DFT results

formula; symmetry; case; measured; functional; volume per atom [Å³ per atom]
Sn3Si6C; Imm2, No. 44; -; -; hybrid DFT (HSE06); 21.6
MgLaScIn; F-43m, No. 216; -; -; DFT (r2SCAN); 26.6
monoclinic ZrO2; P21/c; at 10 GPa; ZrO2 (P21/c) at ambient pressure: volume = 11.73 Å³/atom (298 K, diffraction); TM; 10.9
RbAgSe; P4/nmm, No. 129; -; -; hybrid DFT (HSE06); 28.6
wurtzite CdS; P63mc; +1% biaxial strain in the (11-20) plane; unstrained CdS (P63mc): volume = 25.12 Å³/atom (diffraction); Stillinger-Weber (force field); 25.2
1T-TiSe2; P-3m1; -; volume = 21.80 Å³/atom (diffraction); DFT (LDA); 19.9
YZn2GaAl; Imm2, No. 44; -; -; DFT (LDA); 17.0
BiGaAlAs3; C222_1, No. 20; -; -; DFT (LDA); 26.0